Simulation summary

Q: What does HSE06 give for hexagonal silica (SiO$_{2}$) (space group No. 180) (+2.4% uniaxial deformation along [0001], cell otherwise fixed)?
A: The calculated smallest valence-to-conduction band gap at the same k-point is 7.520 eV, the strain energy is 5.071 meV atom⁻¹ and the tension-positive uniaxial stress is 4.979 GPa.
Measurements on unstrained SiO2 (P42/mnm) find an optical gap of 8.75 eV (single crystal, 290 K, optical absorption threshold).

Q: What does PET-OMat-S (machine-learned potential) give for Ti2Si5C7 (space group R3m)?
A: The E$_{form}$ is -0.15 eV atom⁻¹.

Task: estimate the r2SCANh result for monoclinic GaBi$_{3}$S$_{3}$Te$_{3}$ (space group No. 6) ((001)-plane biaxial strain: +2.4%).
Answer: absorption edge at α = 10 μm⁻¹ 2.106 eV, reflectance (589 nm) 42.27 %, optical constant n at 589 nm 4.668, extinction coefficient at 589 nm 0.466, optical constant n at 193 nm 0.923 and extinction coefficient at 193 nm 1.784

Q: What does r2SCAN give for Mn6S4SeTe (space group Cm) (+1.5% uniaxial strain along [001]) (remark: not the ground state)?
A: The highest spin moment of any atom is 4.532 μ_B.